DFT results

ZrAuIn in Cmcm, orthorhombic by PBEsol -> calculated bandgap energy 0.0 eV
Cd2Au3Si in R-3m, rhombohedral, on the lattice of Cd2Ni3Si by HSE06 -> calculated bandgap energy 0.0 eV
anatase TiO2 in I41/amd by GW (G₀W₀@PBE) -> calculated bandgap energy 3.6 eV [expt.: band gap 3.3 eV (anatase, 298 K, stated as direct)]
BaAuZn2Sn in I4mm, tetragonal by HISS -> calculated bandgap energy 0.0 eV
Al2In2PAsSb2 in Fmm2 by HSE06 -> calculated bandgap energy 0.9 eV
ZrS2 in R-3m, -2% biaxial strain in the (0001) plane by PBE0 (remark: doubtful: the k-points may have missed a band edge, or a crossing of bands) -> calculated bandgap energy 2.2 eV [expt.: unstrained ZrS2 (C6, P-3m1): band gap 1.68 eV (indirect)]
zincite (zinc(II) oxide) by HISS -> calculated bandgap energy 3.5 eV [expt.: band gap 3.37 eV (powder, 10 K, photoluminescence)]
CuSnF6 in P-1, triclinic by HSE06 -> calculated bandgap energy 4.3 eV
ordered Mg0.5Zn0.5Rh in Fm-3m, cubic by r2SCAN -> calculated bandgap energy 0.0 eV
Cr7Ge in Pm-3, cubic, +0.5% biaxial strain in the (001) plane by PBEsol -> calculated bandgap energy 0.0 eV
BeCd2Te3 in Cc, monoclinic by HISS -> calculated bandgap energy 2.6 eV
ordered Li3Sb0.5As0.5 in P-3m1, trigonal, 2 + 2 superlattice by r2SCAN -> calculated bandgap energy 0.8 eV
ZrVC in I-42d, tetragonal by mBEEF -> calculated bandgap energy 0.0 eV
wurtzite ZnTe in P63mc, at 1 GPa by HSEsol -> calculated bandgap energy 2.2 eV [expt.: ZnTe (P63mc): band gap 2.3 eV (nanostructure, micro-photoluminescence of single nanowires at room temperature)]
GaAl4PSb4 in R3m, +1% biaxial strain in the (0001) plane by HSE06 -> calculated bandgap energy 0.8 eV
ordered Sn0.5Si0.5PbO4 in Cmmm, orthorhombic by HSE06 -> calculated bandgap energy 1.3 eV
BaAuIn in P-6m2, hexagonal by HSE06 -> calculated bandgap energy 0.0 eV
BiSI (bismuth sulfide iodide) in P3m1, trigonal by rVV10 -> calculated bandgap energy 1.7 eV [expt.: BiSI (Pnma): optical gap 1.64 eV (optical absorption)]
Cd2HgZn3Se6 in P3m1, trigonal by EV93 -> calculated bandgap energy 0.9 eV
HgGa2Se2Te2 in C2, monoclinic by GW (G₀W₀@HSE06) -> calculated bandgap energy 1.8 eV
magnesium aluminum oxide spinel in Fd-3m, cubic, -2.4% biaxial strain in the (111) plane by HSE06 -> calculated bandgap energy 7.5 eV
BeCdGe2P4 in I-4, tetragonal by HSE06 -> calculated bandgap energy 1.7 eV
Nb2VMoC4 in R3m, rhombohedral by LDA -> calculated bandgap energy 0.0 eV
AgMn2InTe4 in I-42m, tetragonal, -1.5% biaxial strain in the (001) plane by DD-RSH-CAM -> calculated bandgap energy 2.1 eV
Ag2HgGeSe4 in I-42m, tetragonal, on the lattice of K2HgGeSe4 by HSE06 -> calculated bandgap energy 0.6 eV
PdGe2 in Pnnm, orthorhombic by r2SCAN+rVV10 -> calculated bandgap energy 0.0 eV
Ti2Ru3IrAl2 in I-4m2, tetragonal by r2SCAN -> calculated bandgap energy 0.0 eV
ordered In0.5Al0.5N in R3m, rhombohedral, +3% biaxial strain in the (10-10) plane by PBEsol -> calculated bandgap energy 0.4 eV [expt.: In0.5Al0.5N (alloy, wurtzite, P63mc): optical gap 2.56 eV (film, sputtered on sapphire, degenerate n-type 10^20-10^21 cm-3, Burstein-Moss shifted)]
As3AlN3Sb in Cm by HSE12s+SOC -> calculated bandgap energy 0.0 eV
VMnGa in I4mm, tetragonal, +1.5% uniaxial strain along [001], other dimensions held by LDA -> calculated bandgap energy 0.0 eV
Bi2Te3 (bismuth(III) telluride) in C2/m, monoclinic by HSE06+D3(BJ) -> calculated bandgap energy 0.9 eV [expt.: Bi2Te3 (R-3m): band gap 0.13 eV (298 K)]
HgAt in F-43m, cubic, on the lattice of AgAt by HSE06 -> calculated bandgap energy 0.0 eV